DFT-PBEsol predicts that Na<sub>6</sub>PBi in P-6m2, #187 has an a of 5.182 Å, a c of 9.203 Å, a crystal density of 2.932 g/cm3, an average nearest-neighbor distance of 2.945 Å, a shortest Bi–neighbor distance in the first coordination shell of 2.992 Å and a first-shell Bi bond distance (max.) of 3.434 Å. DFT (r2SCAN) gives ordered SnS<sub>1.25</sub>Te<sub>0.25</sub>Se<sub>0.5</sub> in Cm, #8 an a of 13.06 Å, a lattice parameter b of 7.615 Å, a c of 7.578 Å, a crystal density of 4.905 g/cm3, an average nearest-neighbor distance of 2.634 Å and a conventional-cell β of 124.2 deg. DFT-PBEsol gives rutile NiF<sub>2</sub> in P4<sub>2</sub>/mnm, #136 an a of 4.629 Å, a c of 3.040 Å, a crystal density of 4.930 g/cm3 and an average nearest-neighbor distance of 1.981 Å. In experiments on it, a = 4.651, c = 3.084 Å (tetragonal) and the density is 4.7 g/cm³ (298 K). DFT-PBE gives rhombohedral Al<sub>4</sub>C<sub>3</sub> (under biaxial strain of +4.5% in the (0001) plane) an a of 3.505 Å, a c of 24.80 Å, a crystal density of 2.718 g/cm3, an average nearest-neighbor distance of 2.006 Å, a shortest Al–neighbor distance in the first coordination shell of 1.924 Å and a first-shell Al bond distance (max.) of 2.132 Å. In the lab, unstrained Al4C3 (D7_1, R-3m) shows a = 3.32, c = 24.95 Å. In the lab, unstrained Al4C3 (R-3m) shows a density of 2.99 g/cm³ (specific gravity). PBE+U gives V9CrO15F5 in Amm2 an a of 15.23 Å, a lattice parameter b of 6.386 Å and a c of 6.776 Å. DFT-PBE predicts that Ba<sub>2</sub>TiSnO<sub>6</sub> in P4/mmm, #123 has an a of 4.106 Å, a c of 8.171 Å, a crystal density of 6.476 g/cm3, an average nearest-neighbor distance of 2.185 Å, a shortest Ti–neighbor distance in the first coordination shell of 1.962 Å and a first-shell Ti bond distance (max.) of 2.053 Å. DFT-PBE predicts that TiYSc<sub>2</sub>O<sub>6</sub> in R32, #155 has an a of 5.576 Å, a c of 13.91 Å, a crystal density of 4.292 g/cm3, an average nearest-neighbor distance of 2.017 Å, a shortest Sc–neighbor distance in the first coordination shell of 2.056 Å and a first-shell Sc bond distance (max.) of 2.191 Å. DFT-PBEsol predicts that Rb<sub>3</sub>Ca<sub>2</sub>Cl<sub>7</sub> in I4/mmm, #139 (under biaxial strain of +1% in the (110) plane) has an a of 5.315 Å, a c of 27.06 Å, a crystal density of 2.542 g/cm3, an average nearest-neighbor distance of 2.845 Å, a shortest Rb–neighbor distance in the first coordination shell of 3.216 Å and a first-shell Rb bond distance (max.) of 3.818 Å. DFT-PBE gives Cu3Al in Pmmn an a of 4.241 Å, a lattice parameter b of 5.204 Å, a c of 4.543 Å, a crystal density of 7.208 g/cm3, an average nearest-neighbor distance of 2.595 Å and a shortest Al–neighbor distance in the first coordination shell of 2.599 Å. DFT-PBEsol gives cubic GeTe in Fm-3m, #225 an a of 5.904 Å, a crystal density of 6.462 g/cm3 and an average nearest-neighbor distance of 2.952 Å. In experiments on GeTe (Fm-3m), a = 6.009 Å (NaCl type, high-temperature cubic phase, above about 720 K) and the density is 5.97 g/cm³ (NaCl type, solid at the melting point). DFT-PBEsol gives CuAu-type In<sub>0.5</sub>Ga<sub>0.5</sub>As an a of 4.148 Å, a c of 5.904 Å, a crystal density of 5.465 g/cm3 and an average nearest-neighbor distance of 2.514 Å. PBE+D3(BJ) gives HfPtSSe<sub>3</sub> in P3m1, #156 an a of 3.692 Å, a c of 11.17 Å, a crystal density of 8.096 g/cm3, an average nearest-neighbor distance of 2.551 Å, a shortest Se–neighbor distance in the first coordination shell of 2.508 Å and a first-shell Se bond distance (max.) of 2.680 Å. DFT-PBE gives FeYAsS in P4/nmm (spins alternating (001) planes) an a of 4.457 Å, a c of 7.980 Å, a crystal density of 5.275 g/cm3 and an average nearest-neighbor distance of 2.530 Å. DFT (r2SCAN) predicts that Cs2SrV4O12 in P4/mmm (-1.5% uniaxial strain along [001]) has an a of 7.959 Å, a c of 5.544 Å, a crystal density of 3.542 g/cm3, an average nearest-neighbor distance of 1.894 Å, a shortest Sr–neighbor distance in the first coordination shell of 2.607 Å and a first-shell Sr bond distance (max.) of 2.607 Å. In experiments on unstrained Cs2SrV4O12 (P4/mmm), a = 7.916, c = 5.58 Å (diffraction). DFT-PBEsol gives BPO<sub>4</sub> in P1, #1 (under biaxial strain of -3% in the (001) plane) an a of 4.326 Å, a lattice parameter b of 4.388 Å, a c of 10.29 Å, a crystal density of 3.067 g/cm3, an average nearest-neighbor distance of 1.458 Å and a shortest O–neighbor distance in the first coordination shell of 1.337 Å. When unstrained BPO4 (I-4) is measured, the density is 2.81 g/cm³. DFT-PBEsol predicts that ordered Hf<sub>0.5</sub>Zr<sub>0.5</sub>O<sub>2</sub> in Pban, #50 has an a of 5.050 Å, a lattice parameter b of 5.153 Å, a c of 5.047 Å, a crystal density of 8.438 g/cm3, an average nearest-neighbor distance of 2.056 Å and a minimum distance from Zr to any other atom of 2.086 Å. DFT (r2SCAN) gives ordered W<sub>0.5</sub>Mo<sub>0.5</sub>O<sub>3</sub> in P2<sub>1</sub>, #4 (uniaxial [100] strain of +1.5%) an a of 3.991 Å, a crystal density of 5.644 g/cm3, an average nearest-neighbor distance of 1.783 Å, a shortest W–neighbor distance in the first coordination shell of 1.761 Å and a first-shell W bond distance (max.) of 2.234 Å. DFT-PBE predicts that Zn<sub>3</sub>Si<sub>2</sub>GeN<sub>6</sub> in P31m, #157 (uniaxial [11-20] strain of +1.6%) has an a of 5.403 Å, a c of 5.284 Å, a crystal density of 5.031 g/cm3, an average nearest-neighbor distance of 1.814 Å, a shortest Ge–neighbor distance in the first coordination shell of 1.786 Å and a first-shell Ge bond distance (max.) of 1.786 Å. DFT-PBE predicts that Sr<sub>2</sub>RuZrO<sub>6</sub> in P4/mmm, #123 (under an applied pressure of 8 GPa) has an a of 4.014 Å, a c of 8.027 Å, a crystal density of 5.951 g/cm3 and an average nearest-neighbor distance of 2.147 Å. DFT (r2SCAN) gives ordered NiSn<sub>0.75</sub>Si<sub>0.25</sub> in Pm, #6 (under biaxial strain of +3% in the (010) plane) an a of 5.916 Å, a lattice parameter b of 3.453 Å, a c of 6.185 Å, a crystal density of 8.134 g/cm3, an average nearest-neighbor distance of 2.423 Å and a shortest Si–neighbor distance in the first coordination shell of 2.248 Å. PBE+D3(BJ) predicts that HfPtSe3Te in P3m1 (+1% biaxial strain in the (0001) plane) has an a of 3.829 Å, a c of 11.30 Å, a crystal density of 8.540 g/cm3, an average nearest-neighbor distance of 2.639 Å, a shortest Te–neighbor distance in the first coordination shell of 2.630 Å and a first-shell Te bond distance (max.) of 2.630 Å. DFT-PBEsol gives zinc blende AlP in F-43m, #216 (under biaxial strain of +3% in the (111) plane) an a of 5.553 Å, a crystal density of 2.252 g/cm3, an average nearest-neighbor distance of 2.373 Å, a shortest Al–neighbor distance in the first coordination shell of 2.373 Å, a first-shell Al bond distance (max.) of 2.415 Å and a lattice strain Δd/d<sub>0</sub> of the (111) planes of -1.600 %. As measured, unstrained AlP (F-43m) has a = 5.463 Å. As measured, unstrained AlP (cubic, F-43m) has a density of 2.4 g/cm³ (300 K). DFT-PBE gives SbFeNi<sub>2</sub>O<sub>6</sub> in R3, #146 (under biaxial strain of -1% in the (0001) plane) an a of 5.058 Å, a c of 13.98 Å, a crystal density of 6.289 g/cm3, an average nearest-neighbor distance of 1.964 Å, a shortest O–neighbor distance in the first coordination shell of 1.929 Å and a first-shell O bond distance (max.) of 2.182 Å. DFT-PBE gives Y<sub>3</sub>TaO<sub>7</sub> in Cmmm, #65 an a of 7.413 Å, a lattice parameter b of 10.61 Å, a c of 3.832 Å, a crystal density of 6.165 g/cm3 and an average nearest-neighbor distance of 2.105 Å. DFT-PBEsol predicts that MnFeCo<sub>3</sub>Ni<sub>3</sub> in P4mm, #99 (uniaxial [110] strain of +2%) has an a of 3.522 Å, a c of 6.876 Å, a crystal density of 9.030 g/cm3, an average nearest-neighbor distance of 2.445 Å, a shortest Ni–neighbor distance in the first coordination shell of 2.449 Å and a first-shell Ni bond distance (max.) of 2.513 Å. DFT-PBEsol predicts that rock salt SnAs in Fm-3m, #225 has an a of 5.716 Å, a crystal density of 6.888 g/cm3, an average nearest-neighbor distance of 2.858 Å, a shortest Sn–neighbor distance in the first coordination shell of 2.858 Å and a first-shell Sn bond distance (max.) of 2.858 Å. In experiments on it, a = 5.716 Å (B1). rev-vdW-DF2 predicts that AlB<sub>5</sub>As<sub>6</sub> in Amm2, #38 (remark: doubtful) has an a of 7.263 Å. DFT-PBEsol predicts that a nanosheet of Ba<sub>3</sub>SnO<sub>4</sub> (uniaxial ε = -1% along the shortest lattice translation) (remark: doubtful) has an a of 4.631 Å. DFT-PBE predicts that ordered Mg<sub>0.5</sub>Zn<sub>0.5</sub>O in P3m1, #156 (uniaxial [0001] strain of +1.2%) has an a of 3.288 Å, a c of 5.270 Å, a crystal density of 4.095 g/cm3, an average nearest-neighbor distance of 1.998 Å, a shortest Mg–neighbor distance in the first coordination shell of 1.986 Å and a first-shell Mg bond distance (max.) of 2.008 Å. DFT-PBEsol gives NbZrTi<sub>2</sub>Si<sub>4</sub> in Pmmm, #47 (uniaxial [001] strain of +1.6%) an a of 3.603 Å, a lattice parameter b of 4.429 Å, a c of 7.706 Å, a crystal density of 5.296 g/cm3, an average nearest-neighbor distance of 2.607 Å and a shortest Nb–neighbor distance in the first coordination shell of 2.690 Å. DFT (r2SCAN) predicts that Al<sub>4</sub>HfZrC<sub>5</sub> in R3m, #160 has an a of 3.328 Å, a c of 40.88 Å, a crystal density of 5.561 g/cm3, an average nearest-neighbor distance of 2.082 Å, a shortest Zr–neighbor distance in the first coordination shell of 2.361 Å and a first-shell Zr bond distance (max.) of 2.377 Å. DFT-PBE gives Li<sub>2</sub>NiMn<sub>3</sub>O<sub>8</sub> in R-3m, #166 (under biaxial strain of -1% in the (0001) plane) (remark: not the ground state) an a of 5.713 Å, a c of 14.60 Å, a crystal density of 4.410 g/cm3, an average nearest-neighbor distance of 1.922 Å, a shortest Mn–neighbor distance in the first coordination shell of 1.904 Å and a first-shell Mn bond distance (max.) of 1.941 Å.